Calculated properties

We ran DFT-PBEsol on ZnNi3O4 (R-3m) (+2% biaxial strain in the (0001) plane) and found that its length of lattice vector a is 6.008 angstrom, its cell length c is 7.016 angstrom, its density ρ is 6.937 g/cm³, its mean nearest-neighbour (NN) spacing is 2.092 angstrom, its shortest Ni–X distance (X in the first shell) is 2.092 angstrom and its first-shell Ni bond distance (max.) is 2.092 angstrom.
When Co₂Y₉As₄ (P4/mbm) is calculated with DFT-PBE, the length of lattice vector a is 13.22 angstrom and the cell length c is 4.019 angstrom.
We ran DFT-PBEsol on AgZn2GaO4 (P2/m) (+1.2% uniaxial strain along [001]) and found that its length of lattice vector a is 5.405 angstrom, its b-axis lattice constant is 2.956 angstrom, its cell length c is 6.319 angstrom, its density ρ is 6.857 g/cm³, its mean nearest-neighbour (NN) spacing is 2.009 angstrom and its shortest Ga–X distance (X in the first shell) is 1.976 angstrom.
We ran DFT-PBEsol on AuLiO₂ (C2/c) and found that its length of lattice vector a is 10.77 angstrom, its b-axis lattice constant is 3.938 angstrom, its cell length c is 5.310 angstrom, its density ρ is 7.619 g/cm³, its mean nearest-neighbour (NN) spacing is 1.985 angstrom and its conventional unit-cell parameter β is 114.0 degrees.
When Hg4SeTe3 (R3m) is calculated with DFT-PBE, the length of lattice vector a is 4.648 angstrom, the cell length c is 45.46 angstrom, the density ρ is 7.405 g/cm³, the mean nearest-neighbour (NN) spacing is 2.819 angstrom, the shortest Te–X distance (X in the first shell) is 2.867 angstrom and the first-shell Te bond distance (max.) is 2.893 angstrom.
We ran DFT-PBEsol on WTa (Cmm2) and found that its length of lattice vector a is 3.198 angstrom, its b-axis lattice constant is 4.581 angstrom, its cell length c is 13.56 angstrom, its density ρ is 18.29 g/cm³ and its mean nearest-neighbour (NN) spacing is 2.740 angstrom.
When Co₃Rb₂O₄ (C2/c) is calculated with PBE+U, the length of lattice vector a is 15.44 angstrom, the b-axis lattice constant is 6.580 angstrom, the cell length c is 5.802 angstrom and the conventional unit-cell parameter β is 101.6 degrees.
When HfTi2Nb3N6 (C2/m) (-2% uniaxial strain along [001]) is calculated with DFT-PBEsol, the length of lattice vector a is 13.41 angstrom, the b-axis lattice constant is 3.096 angstrom, the cell length c is 6.054 angstrom, the density ρ is 8.637 g/cm³, the mean nearest-neighbour (NN) spacing is 2.131 angstrom and the shortest Nb–X distance (X in the first shell) is 2.148 angstrom.
We ran PBE+U on Eu₇F₁₂ClBr (P6̄) and found that its length of lattice vector a is 10.20 angstrom and its cell length c is 3.993 angstrom.
When BiFeO3 (R3m) (at 4 GPa) is calculated with DFT-PBEsol, the length of lattice vector a is 5.363 angstrom, the cell length c is 6.741 angstrom, the density ρ is 9.283 g/cm³, the mean nearest-neighbour (NN) spacing is 1.973 angstrom, the shortest O–X distance (X in the first shell) is 1.893 angstrom and the first-shell O bond distance (max.) is 1.940 angstrom. Experimentally, BiFeO3 (perovskite, R3c) at ambient pressure has a density of 8.331 g/cm³ (from unit-cell volume).
When WCoCa₂S₆ (Fm3̄m) (at a pressure of 8 GPa) is calculated with DFT-PBE, the length of lattice vector a is 9.049 angstrom, the density ρ is 4.619 g/cm³, the mean nearest-neighbour (NN) spacing is 2.415 angstrom and the avg. NN distance at the Ca site (12 neighbors) is 3.200 angstrom.
When ordered Ga₀.₅Al₀.₅N (Pmn2₁) is calculated with DFT (LDA), the length of lattice vector a is 3.116 angstrom, the b-axis lattice constant is 10.79 angstrom, the cell length c is 5.044 angstrom, the density ρ is 4.886 g/cm³, the mean nearest-neighbour (NN) spacing is 1.890 angstrom and the shortest interatomic distance involving Ga is 1.914 angstrom.
We ran DFT-PBE on ordered Mg₀.₂₅Zn₀.₇₅O (Pm) and found that its length of lattice vector a is 5.262 angstrom, its b-axis lattice constant is 3.292 angstrom, its cell length c is 5.677 angstrom, its density ρ is 4.804 g/cm³, its mean nearest-neighbour (NN) spacing is 1.993 angstrom and its conventional unit-cell parameter β is 90.00 degrees.
When HgCd₂Be₂Se₅ (P3m1) is calculated with DFT-PBE, the length of lattice vector a is 4.068 angstrom, the cell length c is 34.54 angstrom, the density ρ is 5.624 g/cm³ and the mean nearest-neighbour (NN) spacing is 2.447 angstrom.
We ran DFT-PBEsol on W₂NbCN₂ (P6̄m2) (ε_biax = -2.4% in the (0001) plane) and found that its length of lattice vector a is 2.829 angstrom, its cell length c is 8.615 angstrom, its density ρ is 13.93 g/cm³, its mean nearest-neighbour (NN) spacing is 2.165 angstrom, its shortest W–X distance (X in the first shell) is 2.155 angstrom and its first-shell W bond distance (max.) is 2.161 angstrom.
When Co₂K₄Rb₂O₅ (P4₂/mnm) is calculated with PBE+U, the length of lattice vector a is 6.777 angstrom and the cell length c is 11.88 angstrom. Measurements on Co2K4Rb2O5 (P42/mnm) find a = 6.742, c = 11.722 Å.
We ran DFT-PBE on double perovskite MoCoBa₂O₆ (at a pressure of 4.5 GPa) and found that its length of lattice vector a is 8.039 angstrom, its density ρ is 6.718 g/cm³ and its mean nearest-neighbour (NN) spacing is 2.134 angstrom. As measured, MoCoBa2O6 (Fm-3m) at ambient pressure has a = 8.088 Å (295 K, powder X-ray diffraction).
We ran DFT-PBE on Ni₃PtCo₂Fe₂ (Pmm2) and found that its length of lattice vector a is 3.630 angstrom, its b-axis lattice constant is 3.632 angstrom, its cell length c is 7.181 angstrom, its density ρ is 10.54 g/cm³, its mean nearest-neighbour (NN) spacing is 2.513 angstrom and its shortest Pt–X distance (X in the first shell) is 2.568 angstrom.
When ordered W₀.₅Mo₀.₅S₂ (R3m) (ε_biax = +0.75% in the (0001) plane) is calculated with PBE+D3(BJ), the length of lattice vector a is 3.178 angstrom, the cell length c is 35.93 angstrom, the density ρ is 6.467 g/cm³, the mean nearest-neighbour (NN) spacing is 2.408 angstrom, the shortest S–X distance (X in the first shell) is 2.404 angstrom and the first-shell S bond distance (max.) is 2.412 angstrom.
We ran DFT-PBE on HfV2C2Si (P3m1) and found that its length of lattice vector a is 3.100 angstrom, its cell length c is 8.781 angstrom, its density ρ is 7.555 g/cm³, its mean nearest-neighbour (NN) spacing is 2.192 angstrom, its shortest C–X distance (X in the first shell) is 2.021 angstrom and its first-shell C bond distance (max.) is 2.197 angstrom.
We ran DFT-r2SCAN on Ge₃Hf₃N₈ (P6̄) (ε_biax = -2% in the (0001) plane) and found that its length of lattice vector a is 8.341 angstrom, its cell length c is 3.295 angstrom, its density ρ is 7.238 g/cm³, its mean nearest-neighbour (NN) spacing is 1.889 angstrom, its shortest Ge–X distance (X in the first shell) is 1.823 angstrom and its first-shell Ge bond distance (max.) is 1.909 angstrom.
When In₂Ni₉Au (Cmmm) (at a pressure of 6 GPa) is calculated with DFT-PBE, the length of lattice vector a is 5.217 angstrom, the b-axis lattice constant is 15.65 angstrom, the cell length c is 3.681 angstrom, the density ρ is 10.55 g/cm³, the mean nearest-neighbour (NN) spacing is 2.593 angstrom and the avg. NN distance at the Ni site (12 neighbors) is 2.607 angstrom.
We ran PBE+U on CoNiMo2O8 (C2/m) and found that its length of lattice vector a is 9.748 angstrom, its b-axis lattice constant is 8.870 angstrom, its cell length c is 7.741 angstrom and its conventional unit-cell parameter β is 113.8 degrees.
When C40 TaGe₂ (-1.5% [0001] uniaxial strain) is calculated with DFT-PBEsol, the length of lattice vector a is 4.958 angstrom, the cell length c is 6.637 angstrom, the density ρ is 11.50 g/cm³, the mean nearest-neighbour (NN) spacing is 2.629 angstrom, the shortest Ta–X distance (X in the first shell) is 2.642 angstrom and the first-shell Ta bond distance (max.) is 2.886 angstrom. Experiment gives unstrained TaGe2 (CrSi2 type, P6222) a density of 11.392 g/cm³ (X-ray density). Experiment gives unstrained TaGe2 (hexagonal, P6222) a = 4.95, c = 6.74 Å.